Calculated properties

monoclinic Ga$_3$In$_3$P$_4$As$_2$ (Cm, monoclinic) was studied in PET-OMAD-S (machine-learned potential), where its shear modulus (Hill average) equals 33.06 GPa and its Young's modulus (Hill average) equals 84.84 GPa.
Within HSE06@PBE, BaZn2F6 (P-3m1) is found to have a calculated smallest direct gap of 6.495 eV.
Within DFT (PBE), tetragonal GaSbP$_2$ (P$\bar{4}$m2, tetragonal) (on the lattice of GaAlP2) is found to have a mean distance to the nearest neighbour of 2.326 Å and a mean distance from the Sb site to its 4 nearest neighbours of 2.525 Å.
PbHg6Se7 (R3m) was studied in MACE-MPA-0 (machine-learned potential), where its volume equals 32.4 Å³ per atom.
Within DFT (PBE), RuCo2 (P-3m1) is found to have a volume of 12.1 Å³ per atom.
trigonal Al$_2$B$_2$N$_3$P (P3m1, trigonal) was studied in PET-OMat-S (machine-learned potential), where its volume equals 10.0 Å³ per atom.
cubic GdN (gadolinium nitride) (Fm$\bar{3}$m, cubic) (at 12 GPa) was studied in DFT (PBE), where its density of states within about 0.2 eV of the Fermi level equals 0.058 states/eV per atom, its spin polarisation near the Fermi level equals 68.10 % and its largest spin moment on one atom equals 7.122 μB. Measurements on GdN (Fm-3m) find an ordered moment of 7 μB (film, 79.4 nm, for Gd, SQUID saturation magnetisation).
Within MACE-MPA-0 (machine-learned potential), GeTi2O6 (C222) is found to have a lowest optical phonon at the zone centre (negative if imaginary) of -50.58 cm⁻¹.
tetragonal InAuO$_2$ (P4mm, tetragonal) was studied in DFT (PBE) (remark: doubtful: it includes the strain energy of another functional's geometry), where its energy of formation equals -0.31 eV per atom.
Within PBE+U, monoclinic MnFe$_2$Ca$_3$O$_8$ (P2$_1$, monoclinic) is found to have a net moment of 0.00 μB per atom.
Y3BiO4Se2 (Amm2) was studied in DFT (PBE), where its mean electron mass equals 0.93 electron masses.
Within SevenNet-0 (machine-learned potential), elpasolite LaLiCs$_2$I$_6$ is found to have a volume of 46.4 Å³ per atom.
Within DFT (PBEsol), B11 TiAg (P4/nmm) (+1.5% uniaxial strain along [001]) is found to have a density of states within about 0.2 eV of the Fermi level of 0.540 states/eV per atom, a mean Fermi velocity of 3.294 10⁵ m/s, an energy relative to the unstrained cell of 0.974 meV/atom and a uniaxial stress, positive in tension of 1.255 GPa.
Within MACE-MPA-0 (machine-learned potential), cubic GeZrO$_3$ (Pm$\bar{3}$m, cubic) (on the lattice of SnZrO3) is found to have a shear modulus (Hill average) of 37.05 GPa, a Young's modulus (Hill average) of 102.3 GPa, an elastic constant C11 of 249.0 GPa, an elastic constant C12 of 90.24 GPa, an elastic constant C44 of 21.00 GPa and a Poisson's ratio (Hill average) of 0.381.
Within PBE+U, LiNbV2O8 (Pmmn) is found to have a volume of 12.6 Å³ per atom.
Within LDA (VWN), orthorhombic Al$_4$P$_3$As (Amm2, orthorhombic) is found to have a hole mass (harmonic mean over directions) of 0.315 m_e.
Within rev-vdW-DF2, tetragonal TaAlCa$_2$O$_6$ (P4/mmm, tetragonal) is found to have a calculated smallest direct gap of 2.330 eV.
orthorhombic NbHf$_2$Y (Pmm2, orthorhombic) was studied in DFT (r2SCAN), where its volume equals 23.1 Å³ per atom.
Within DFT (r2SCAN), a sheet of HfMoTe4 (+0.8% biaxial strain in its plane) (remark: doubtful: the cells may differ in a second way, such as a distortion that only some of them made, so their differences needn't come from the stated change) is found to have an energy relative to the unstrained cell of -0.282 meV/atom and a mean in-plane stress, positive in tension of 0.380 N/m.
trigonal ScF$_3$ (scandium fluoride) (P$\bar{3}$m1, trigonal) (at 12 GPa) was studied in DFT (LDA) (remark: doubtful), where its lowest optical phonon at the zone centre (negative if imaginary) equals 197.0 cm⁻¹.
cubic perovskite NbCaO$_3$ was studied in SevenNet-0 (machine-learned potential), where its shear modulus (Hill average) equals 56.43 GPa, its Young's modulus (Hill average) equals 153.2 GPa, its elastic constant C11 equals 339.4 GPa, its elastic constant C12 equals 98.19 GPa, its elastic constant C44 equals 32.06 GPa and its Poisson's ratio (Hill average) equals 0.357.
Within MACE-MPA-0 (machine-learned potential), orthorhombic MnVNb (Imma, orthorhombic) (remark: without LO-TO splitting) is found to have a top optical phonon of 274 cm⁻¹.
trigonal Hg$_3$S$_2$Se (P3m1, trigonal) was studied in Stillinger-Weber (force field), where its shear modulus (Hill average) equals 22.18 GPa, its Young's modulus (Hill average) equals 59.50 GPa, its elastic constant C11 equals 93.91 GPa, its elastic constant C12 equals 49.19 GPa, its elastic constant C13 equals 44.29 GPa and its elastic constant C33 equals 97.89 GPa.
Within PET-OMat-S (machine-learned potential), rhombohedral CeB$_3$C$_3$ (R3m, rhombohedral) is found to have an energy of formation of -0.14 eV per atom.
Within RPBE, tetragonal Bi$_4$MnZrCa$_2$ (P$\bar{4}$m2, tetragonal) is found to have a volume of 30.0 Å³ per atom.
Within PBE+D3(BJ), WMo2ReS8 (P3m1) is found to have a lattice constant a of 3.149 Å, a lattice constant c of 24.01 Å, a density of 6.592 g/cm³, a mean distance to the nearest neighbour of 2.400 Å, a shortest distance from W to its first shell of neighbours of 2.407 Å and a longest distance from W to its first shell of neighbours of 2.408 Å.
Within DFT (LDA), a two-dimensional (2D) nanosheet of PtSnZr$_2$Se$_8$ (+0.8% uniaxial strain along a shortest lattice vector) is found to have an ionization potential of 5.65 eV.
GaP (R-3m) was studied in PET-OMat-S (machine-learned potential), where its volume equals 21.1 Å³ per atom. In experiments on GaP (F-43m), the volume is 20.24 Å³/atom (diffraction).
BaCaF2Cl2 (R-3m) (at 4 GPa) was studied in HSE06@PBE, where its calculated band gap equals 5.29 eV.
trigonal In$_4$SeS$_3$ (P$\bar{3}$m1, trigonal) (P-3m1 order with 0% unlike pairs) was studied in MACE-MPA-0+D3(BJ) (machine-learned potential), where its volume equals 28.0 Å³ per atom.
Within hybrid DFT (HSE06), a two-dimensional (2D) nanosheet of Sn$_3$S$_2$Se$_4$ is found to have a calculated smallest direct gap of 2.090 eV.
orthorhombic GeS (Pnma) was studied in MACE-MPA-0 (machine-learned potential) (remark: doubtful: it includes the strain energy of another functional's geometry), where its energy relative to the rocksalt structure equals -61.03 meV/atom.